Al2 Ga1 Gd1 O6 (R3) | MACE-MPA-0+D3(BJ) (machine-learned potential) | atomic volume 10.1 A^3/atom
TaMoN2 (P-3m1) | SevenNet-l3i5 (machine-learned potential) | atomic volume 10.9 A^3/atom
hcp Ru (P63/mmc), at 6 GPa | SevenNet-0 (machine-learned potential) | atomic volume 13.7 A^3/atom [expt.: Ru (P63/mmc) at ambient pressure: volume 13.57 Å³/atom (diffraction)]
C1 Hf1 Mo1 N1 (R3m) | DFT (PBEsol) | atomic volume 10.9 A^3/atom
Cd2 Pd1 (I4/mcm) | SevenNet-0 (machine-learned potential) | atomic volume 20.3 A^3/atom
marcasite iron ditelluride | TPSS | atomic volume 21.0 A^3/atom [expt.: volume 21.44 Å³/atom (diffraction)]
Zn2SeTe (R3m) | r2SCAN meta-GGA | atomic volume 25.6 A^3/atom
LiInO2 (I41/amd), +1.5% biaxial strain in the (001) plane | PBEsol+D3(BJ) | atomic volume 10.8 A^3/atom